According to PET-MAD, on structures that it relaxed and DFT didn't, a (100)-oriented surface of Nb2Ni4O9 [Pbcn, No. 60] (remark: on (100), next to Ni and O) has an activation energy for dissociative chemisorption of H2(g) (ML potential energies and geometries) of 0.435 eV, a H2 dissociation barrier from the adsorbed state, with energies and relaxed structures from a machine-learned interatomic potential of 0.58 eV, a MLIP transition-state energy for H2 dissociation on MLIP-relaxed structures of 0.43 eV and a dissociative adsorption energy of H2 with fragments on neighboring sites, relaxed and evaluated with a machine-learned potential of -0.03 eV. At the GW (G0W0 from r2SCAN) level, Na2KBN2 [I4/mmm, No. 139] shows a calculated electronic band gap of 4.24 eV. At the DD-RSH-CAM with spin-orbit coupling level, Sn2Mg2As3P [C2, No. 5] shows a calculated electronic band gap of 1.58 eV. At the DFT (r2SCAN) level, Pt6MnW [P4/mmm, No. 123] shows a modulus of rigidity of 99 GPa and a Young's modulus of 263 GPa. At the hybrid DFT (HSE06) level, zinc blende GeSi shows a calculated electronic band gap of 1.10 eV. Experiment gives Si0.5Ge0.5 (alloy, amorphous) an optical gap of 1.45 eV (film, hydrogenated a-Si,Ge:H, about 50 at.% Ge, glow discharge, Tauc plot). At the DFT (r2SCAN) level, Ti4ErN6 [Cmcm, No. 63] shows a ΔEf of -1.86 eV/atom. At the DFT (r2SCAN) level, Ni5DyP2 [Immm, No. 71] shows a mean atomic volume of 12.7 Å^3/atom. According to DFT (r2SCAN), the Cl interstitial in PdNi2Nb8Sb4 [I-42m, No. 121] (remark: with the framework broken) has a binding energy of a single interstitial Cl atom of -1.45 eV. At the DFT (r2SCAN) level, the (001) surface of tetragonal BaNi2As2 [I4/mmm] (no spin) shows a surface energy γ of 0.73 J/m². At the hybrid DFT (HSE06) level, trirutile magnesium antimonate shows a calculated minimum vertical gap between the valence and conduction bands of 3.27 eV and a calculated band gap with SOC of 3.28 eV. Experimentally, MgSb2O6 (P42/mnm) has an optical gap of 4.05 eV (the middle of three measurements from 3.86 to 4.3 eV, at an unstated temperature) and an optical gap of 4.3 eV (powder, optical). According to HSEsol, ilmenite-type zinc metatitanate [R-3, No. 148] has a mean atomic volume of 10.0 Å^3/atom. According to r2SCAN+U, Mo12TiIn11O48 [P1, No. 1] has a modulus of rigidity of 86 GPa and a Young's modulus of 227 GPa. According to HSE06, as a correction to r2SCAN+rVV10, a (001)-oriented surface of GaPSe2S2 [P222, No. 16] has a HSE06 ionization potential of the most stable surface of 6.04 eV and an EA (HSE06) of 3.50 eV. According to r2SCAN+rVV10, GeSbTe3 [R-3, No. 148] has a modulus of rigidity of 15 GPa and a Young's modulus of 37 GPa. According to RPA, on RPBE's structures, a (001)-oriented surface of Al3Os2 [I4/mmm, No. 139] has a CO adsorption energy (RPA) of -0.40 eV. At the DFT (r2SCAN) level, interstitial Be in ScNi3As2 [C2/m] shows a binding energy of a single interstitial Be atom of -0.97 eV, a relaxation volume Ω_rel of an interstitial beryllium atom of 9.1 Å3 and a M_tot(host cell + one Be atom) − M_tot(host cell) of 0.00 μB. According to DFT (r2SCAN), GaZnAu5 [Cmcm, No. 63] has a calculated electronic band gap of 0.00 eV. At the DFT (r2SCAN) level, Sc3TeS [P21/m] shows an elongation of the crystal's equilibrium form of 1.04, a flatness of the Wulff polyhedron of 1.06, a fraction of the Wulff shape covered by the predominant {hkl} family of 31 %, a surface energy weighted by Wulff facet area fractions of 0.877 J/m², an energy of formation of a 5 nm nanocrystal of -1.164 eV/atom and a particle sphericity from the Wulff construction of 0.93. According to r2SCAN+rVV10, a (331)-oriented surface of HgMg3Te4 [P-43m, No. 215] has a surface energy γ of 0.50 J/m². At the DFT (r2SCAN) level, Bi3SbTe6 [R3m] shows a crystallographic density Dx of 7.00 g/cm^3, an energy above the convex hull of competing phases of 2 meV per atom and a cohesive energy (E_coh) of 2.54 eV/atom. According to DFT (PBEsol), NaB6 [Pm-3m] has an incompressibility of 137 GPa. At the DFT (r2SCAN) level, the (111) surface of YPt3P [P4mm] shows an adsorption energy of the undissociated H2S molecule with the r²SCAN meta-GGA of -0.76 eV. At the DFT (r2SCAN) level, Sr2TeS [R-3m, No. 166] shows a crystallographic density Dx of 4.30 g/cm^3, an energy above the convex hull of competing phases of 43 meV per atom and a cohesive energy (E_coh) of 4.41 eV/atom. According to DFT (r2SCAN), a (20-1)-oriented surface of Pd5Se [C2/m, No. 12] has a surface energy γ of 1.02 J/m². According to r2SCAN+U, Mn8Y7SiTe8O48 [P1, No. 1] has a mean atomic volume of 12.2 Å^3/atom. At the DFT (r2SCAN) level, a (110)-oriented surface of IrCo2Sc5 [I4/mcm, No. 140] shows a surface energy γ of 1.59 J/m². At the DFT (r2SCAN) level, HgAc2S4 [I-42d, No. 122] shows a calculated electronic band gap of 1.86 eV. At the QSGW level, Zn(NH3)CO3 [Pna21, No. 33] shows a minimum vertical gap Eg,dir in qsGW of 9.04 eV. According to r2SCAN, from the Fermi surface, Ti2Rh5Al [Pbam] has a mean plasma frequency of 2.96 eV. At the HSE06 with spin-orbit coupling where it matters, at 300 K level, rock salt strontium polonide shows a valence-band DOS effective mass md* from HSE06 of 0.53 m₀. According to DFT (r2SCAN), a (11-20)-oriented surface of Ga2CoHf6 [P-62m, No. 189] has a surface energy γ of 1.89 J/m². At the DFT (r2SCAN) level, Co3FeGe [Cmcm, No. 63] shows a crystallographic density Dx of 8.86 g/cm^3, an energy above the convex hull of competing phases of 37 meV per atom, a cohesive energy (E_coh) of 4.67 eV/atom and a Fermi-level density of states of 0.52 per eV per atom.